Calculated properties

lithium bismuthate in R-3c by MACE-MPA-0 (machine-learned potential) (remark: without LO-TO splitting) → highest-frequency Γ mode without LO–TO splitting 635 cm⁻¹
half-Heusler BiMgNi, at 1 GPa by PBE (remark: without LO-TO splitting) → highest-frequency Γ mode without LO–TO splitting 221 cm⁻¹
HfZrNb2O8 in I-4 by SevenNet-0 (machine-learned potential) (remark: without LO-TO splitting) → highest-frequency Γ mode without LO–TO splitting 628 cm⁻¹
lithium copper hydride (LiCuH2) in P4/mmm by MACE-MPA-0 (machine-learned potential) (remark: without LO-TO splitting) → highest-frequency Γ mode without LO–TO splitting 1562 cm⁻¹
ReSSe, 2D sheet, constrained to the WSSe lattice by PBEsol (remark: without LO-TO splitting) → highest-frequency Γ mode without LO–TO splitting 374 cm⁻¹
Hg2ZnSTe2 in P3m1 by r2SCAN+D3(BJ) (remark: without LO-TO splitting) → highest-frequency Γ mode without LO–TO splitting 260 cm⁻¹
calcium zirconium lead oxide (Ca2ZrPbO6) in P4/mmm by MACE-MPA-0 (machine-learned potential) (remark: without LO-TO splitting) → highest-frequency Γ mode without LO–TO splitting 748 cm⁻¹
1T-tantalum disulfide in P-3m1, +1% strain along [1-100], no Poisson relaxation by LDA (remark: without LO-TO splitting) → highest-frequency Γ mode without LO–TO splitting 380 cm⁻¹ [observed: unstrained TaS2 (2H, P63/mmc): highest zone-centre phonon 404 cm⁻¹ (single crystal, 300 K, Raman spectroscopy)]
strontium zirconium titanium oxide (Sr2ZrTiO6) in P4/mmm by rigid-ion Morse (force field) (remark: without LO-TO splitting) → highest-frequency Γ mode without LO–TO splitting 942 cm⁻¹
gallium aluminum antimonide (GaAlSb2) in P3m1 by PET-OMat-S (machine-learned potential) (remark: without LO-TO splitting) → highest-frequency Γ mode without LO–TO splitting 303 cm⁻¹
yttrium scandium indium nitride (YSc4InN6) in Cm, [010], [001] shear strain component = +1.2% by PBEsol (remark: without LO-TO splitting) → highest-frequency Γ mode without LO–TO splitting 639 cm⁻¹
GeSi in P6_3mc, biaxial ε∥ = -4.5%, (0001) plane by PET-OMat-S (machine-learned potential) (remark: without LO-TO splitting) → highest-frequency Γ mode without LO–TO splitting 516 cm⁻¹ [observed: Si0.5Ge0.5 (diamond-type random alloy, Fd-3m): highest zone-centre phonon 490 cm⁻¹ (film, 300 K, Raman scattering)]
cubic CaTiO3 in Pm-3m by MACE-MPA-0 (machine-learned potential) (remark: without LO-TO splitting) → highest-frequency Γ mode without LO–TO splitting 562 cm⁻¹
indium gallium nitride (InGa3N4) in Pm, uniaxially strained by -1% along [010] by PBE (remark: without LO-TO splitting) → highest-frequency Γ mode without LO–TO splitting 665 cm⁻¹
1T-PtS2 in P-3m1 by r2SCAN+rVV10 (remark: without LO-TO splitting) → highest-frequency Γ mode without LO–TO splitting 344 cm⁻¹ [observed: PtS2 (P-3m1): highest zone-centre phonon 343 cm⁻¹ (film, Raman)]
strontium tantalum tin oxide (Sr2TaSnO6) in P4/mmm by MACE-MPA-0 (machine-learned potential) (remark: without LO-TO splitting) → highest-frequency Γ mode without LO–TO splitting 580 cm⁻¹
Pt2Si in I4/mmm, +3.6% biaxial strain in the (110) plane, other dimensions held by PBEsol (remark: without LO-TO splitting) → highest-frequency Γ mode without LO–TO splitting 286 cm⁻¹
La-Sc-In compound La3ScIn4 in I4mm by SevenNet-0 (machine-learned potential) (remark: without LO-TO splitting) → highest-frequency Γ mode without LO–TO splitting 111 cm⁻¹
indium gallium selenide (InGaSe2), 2D sheet, uniaxially strained by +2% along a shortest lattice vector by PET-OMat-S+D3(BJ) (machine-learned potential) (remark: without LO-TO splitting) → highest-frequency Γ mode without LO–TO splitting 260 cm⁻¹
α-NaFeO2-type HfN2Sr by PET-OMat-S (machine-learned potential) (remark: without LO-TO splitting) → highest-frequency Γ mode without LO–TO splitting 589 cm⁻¹
zinc blende GeSn by PET-OMat-S (machine-learned potential) (remark: without LO-TO splitting) → highest-frequency Γ mode without LO–TO splitting 221 cm⁻¹
rubidium copper selenide (Rb5CuSe3) in P-62m, biaxial ε∥ = +2%, (11-20) plane by r2SCAN (remark: without LO-TO splitting) → highest-frequency Γ mode without LO–TO splitting 178 cm⁻¹
Mn-Fe compound MnFe in P4/mmm, uniaxially strained by +2.4% along [001] by PBEsol (remark: doubtful; without LO-TO splitting) → highest-frequency Γ mode without LO–TO splitting 171 cm⁻¹
aluminum nitride in Fm-3m by RPBE (remark: without LO-TO splitting) → highest-frequency Γ mode without LO–TO splitting 441 cm⁻¹ [observed: AlN (F-43m): highest zone-centre phonon 646 cm⁻¹ (film, infrared spectroscopic ellipsometry)]